First-principles data

C15H12Cl4N4S4 in C2/c
functional: r2SCAN+rVV10
volume: 12.7 Å3/atom

Y5RhPt2 in Pbam
functional: r²SCAN
volume: 24.6 Å3/atom

Ca5GaBr5 in C2/m
functional: r2SCAN+rVV10
volume: 30.8 Å3/atom

CaAgAu2 in P4/mmm
functional: r²SCAN
volume: 20.3 Å3/atom

Tl3La2AcS6 in C2/m
functional: r2SCAN+rVV10
volume: 29.5 Å3/atom

Pt2Ga2Al in P-3m1
functional: r²SCAN
volume: 16.2 Å3/atom

Y3Zr2N4 in P-3m1
functional: r2SCAN+rVV10
volume: 15.1 Å3/atom

Ag2MnAsSe4 in I-4
functional: r2SCAN+rVV10
volume: 25.6 Å3/atom

MgGa2S4 in I-4
functional: r²SCAN
volume: 22.2 Å3/atom
observed: MgGa2S4 (C2/c): volume = 20.81 Å³/atom (diffraction)

Sc3CoSn in P6_3/mmc
functional: r²SCAN
volume: 20.9 Å3/atom

Ho2(C2O4)(HPO3)2·4H2O in P-1
functional: r²SCAN
volume: 10.2 Å3/atom
observed: volume = 10.48 Å³/atom (296 K, diffraction)

BaVSe3 in P21/m
functional: r2SCAN+rVV10
volume: 27.3 Å3/atom
observed: BaVSe3 (P63/mmc): volume = 24.87 Å³/atom (diffraction)

Sr2IrTaO6 in C2/m
functional: r²SCAN
volume: 12.6 Å3/atom

Ca2PN3 in Cmce
functional: r²SCAN
volume: 12.5 Å3/atom

Sr6In2NF in Fm-3m
functional: r2SCAN+rVV10
volume: 29.1 Å3/atom

Na2YPuS4 in P2/m
functional: r²SCAN
volume: 23.3 Å3/atom

Ra2EuBiO6 in R-3
functional: r²SCAN
volume: 16.8 Å3/atom

Sr3HfGe2O9 in P-3m1
functional: r²SCAN
volume: 11.9 Å3/atom

Zr2NiRhCu2In2 in P-4m2
functional: r²SCAN
volume: 16.3 Å3/atom

CsTiSe2 in C2/c
functional: r2SCAN+rVV10
volume: 34.4 Å3/atom

FeC6N6H4 in P2_1/c
functional: r2SCAN+rVV10
volume: 13.0 Å3/atom
observed: volume = 13.69 Å³/atom (diffraction)

Ti5Mn4Ag in P4/mmm
functional: r²SCAN
volume: 14.3 Å3/atom

CaMg2Sn3 in Cmmm
functional: r²SCAN
volume: 24.7 Å3/atom

MnP3O9 in P-1
functional: r2SCAN+U
volume: 12.5 Å3/atom
observed: MnP3O9 (Pccn): volume = 12.66 Å³/atom (diffraction)

C15H18N2O5 in P-1
functional: r2SCAN+rVV10
volume: 8.6 Å3/atom

VCrAlC in R3m
functional: r²SCAN
volume: 11.6 Å3/atom

Au in I4/mmm
functional: r²SCAN
volume: 17.7 Å3/atom
observed: Au (Fm-3m): volume = 16.96 Å³/atom (diffraction)

Sc5MgCo4 in P4/mmm
functional: r²SCAN
volume: 17.2 Å3/atom

Rb2Nb2P2S11 in P2_1/m
functional: r2SCAN+rVV10
volume: 25.3 Å3/atom
observed: volume = 25.52 Å³/atom (diffraction)

Ba4In2P in I4/mmm
functional: r²SCAN
volume: 38.3 Å3/atom

Ac6CrGe2S14 in P1
functional: r2SCAN+rVV10
volume: 25.3 Å3/atom

TiVMoPt in F-43m
functional: r²SCAN
volume: 14.8 Å3/atom